Calculations on a neutral Te vacancy (site 4 of 4) in In2Te3 [Immm] (30-atom cell) with PBE yield a density of states within about 0.4 eV of the Fermi level of 0.438 states/eV per atom. Calculations on a sheet of In6Te3Se2S with MACE-MPA-0+D3(BJ) (machine-learned potential) yield an energy of mixing from In2TeSe and In2TeS as such sheets of -0.507 meV/atom. Calculations on the (010) surface of In2GaAlP4 [Cm] (10.0 Å film) with PET-MAD-S 1.6 (machine-learned potential) yield a surface energy of 0.8 J/m². With r2SCAN, we obtain for the neutral N vacancy (VN) (next to 2 In and 2 Sc) in ordered In0.25Sc0.5Al0.25N [P-4m2] (32-atom cell) (remark: doubtful) a net spin moment of the cell of 0.499 μB and a largest spin moment on one atom of 0.078 μB. With HSE06, we obtain for a BaSrBiCl(110) slab [P4/mmm] (9.9 Å film) a calculated smallest direct gap of 0.918 eV. Calculations on a (001) film of InI (about 12 Å thick, with Tl for the outermost In) with HSEsol yield a calculated band gap of 2.0 eV. With SevenNet-l3i5 (machine-learned potential), we obtain for 3R-silver indium oxide a volume of 15 Å³ per atom. Experiment gives it a volume of 14.63 Å³/atom (diffraction). With PBE, we obtain for ordered Sn0.25Ge0.75F2 [C2] a mean electronic relative permittivity of 2.890 and a long-wavelength refractive index (mean over directions) of 1.700. With r2SCAN, we obtain for a (0001) thin film of VSi2 (vanadium disilicide) (about 10 Å thick) (remark: doubtful) a work function of 4.1 eV. With PBEsol, we obtain for ordered Al0.75In0.25 [Pm-3m] a density of states within about 0.4 eV of the Fermi level of 0.441 states/eV per atom, a Drude plasma energy (mean over directions) of 11.94 eV, a resistivity times mean free path, ρλ (mean over directions) of 5.567 10⁻¹⁶ Ω m² and an energy of mixing from Al and In in the Fm-3m structure of 129.3 meV/atom. With LDA, we obtain for beta-tin-type indium monoantimonide [I-4m2] (under -1% of biaxial strain in the (001) plane) a density of states within about 0.4 eV of the Fermi level of 0.410 states/eV per atom. With HSEsol, we obtain for O substituting for N in BaCa2NSb [P4/mmm] (25% O) (remark: doubtful) a net spin moment of the cell of 0.266 μB and a largest spin moment on one atom of 0.018 μB. Calculations on a 2D slab of ordered GaSe0.5S0.5 with HSE06 yield a calculated band gap of 3.0 eV. With MS2, we obtain for the (11-20) surface of MoP [P-6m2] (9.6 Å film) (remark: doubtful: it includes the strain energy of another functional's geometry) a surface energy of 2.6 J/m². With HSE06@PBE, we obtain for a 2D slab of ordered Na0.5Li0.5NbBr6 [Pc] (1 layer) a calculated smallest direct gap of 2.868 eV. Calculations on a (101) thin film of LaFe2P2 (about 7 Å thick (on the ordered crystal's own axes), with Bi for the outermost P) with PBEsol yield a mean distance to the nearest neighbour of 2.418 Å, a height between the outermost atoms of 7.462 Å and a distance from a replaced site to the nearest atom of the rest of the film of 2.593 Å.